formula	space group	system	functional	remark	result	experiment
LiPd	No. 187	-	DFT-PBE	without LO-TO splitting	highest optical phonon frequency at Γ 388 cm-1	-
CaCN₂	No. 166	at a pressure of 4 GPa	DFT-PBE	-	hole effective mass (harmonic mean over directions) 0.824 m_e	-
rock-salt MgS	-	at a pressure of 5 GPa	revTPSS	-	V/N 17 Å3/atom	MgS (Fm-3m) at ambient pressure: volume = 17.61 Å³/atom (diffraction)
white tin (Sn)	-	at a pressure of 4.5 GPa	PET-MAD-S 1.6 (machine-learned potential)	without LO-TO splitting	highest optical phonon frequency at Γ 139 cm-1	Sn (beta-Sn, body-centred tetragonal, I41/amd) at ambient pressure: highest zone-centre phonon = 125.1 cm⁻¹ (300 K, Raman scattering)
MgHgS₂	No. 115	-	HSEsol	-	theoretical smallest valence-to-conduction band gap at the same k-point 2.053 eV	-
B2 RuAl	Pm-3m	-	optB86b-vdW	-	N(E) within ~0.2 eV of EF 0.799 states/eV per atom; avg. Fermi velocity vF 5.532 10⁵ m/s; ħω_p (directional average) 7.779 eV; mean ρ0 × λ over crystal directions 5.576 10⁻¹⁶ Ω m²	-
chalcopyrite-type LiPN₂	-	at a pressure of 20 GPa	revPBE	-	theoretical smallest valence-to-conduction band gap at the same k-point 4.439 eV	-
ZrVC₂	No. 166	-	DFT-PBE	-	N(E) within ~0.2 eV of EF 0.449 states/eV per atom; avg. Fermi velocity vF 3.973 10⁵ m/s	-
tetragonal PbTiO3	P4mm	at 10 GPa	PET-OMAD-S (machine-learned potential)	-	isotropic shear modulus μ (Hill approximation) 78.89 GPa; Hill-averaged Young's modulus 207.1 GPa; stiffness matrix element C11 346.9 GPa; stiffness matrix element C12 143.4 GPa; stiffness matrix element C13 129.3 GPa; stiffness matrix element C33 214.6 GPa	PbTiO3 (P4mm) at ambient pressure: Young's modulus = 81 GPa (298 K), C11 = 235 GPa (single crystal, Brillouin scattering), C13 = 77 GPa (single crystal, Brillouin scattering), C33 = 70 GPa (single crystal, Brillouin scattering); PbTiO3 (tetragonal, P4mm) at ambient pressure: C12 = 90 GPa
SrCaO₂	No. 123	-	PET-OMAD-S (machine-learned potential)	-	bulk modulus 98 GPa	-
BN	P-6m2	-4.5% biaxial strain in the (0001) plane	HSE03	-	theoretical band gap 5.7 eV	unstrained BN (P-6m2): optical gap = 6.04 eV (deep-UV cryogenic micro-photoluminescence of the exciton)
ZrRuNb₂N₄	No. 187	-	rev-vdW-DF2	-	N(E) within ~0.2 eV of EF 0.467 states/eV per atom	-